CdZnSeTe (R3m) | optB88-vdW | formation energy -0.55 eV/atom
NbW3S8 (Pm) | r2SCAN meta-GGA (remark: doubtful: it includes the strain energy of another functional's geometry) | formation energy -0.81 eV/atom
SnSi2Ge3N8 (Pm) | DFT (PBEsol) (remark: doubtful) | formation energy -0.36 eV/atom
SnPtSe4 (P2/m) | PBE+D3(BJ) | formation energy -0.39 eV/atom
Cs2Ga2Br3Cl3 (Fmm2) | DFT (PBEsol) | formation energy -1.41 eV/atom
Hg3ZnCdSeTe4 (Cm) | PET-OMat-S (machine-learned potential) | formation energy -0.29 eV/atom
CrB-type ZrNi | PW91 | formation energy -0.49 eV/atom; vs observed: formation enthalpy -97.1 kJ/mol (powder, calorimetry)
Sn4Ge3C (P-43m) | DFT (PBE) | formation energy 0.35 eV/atom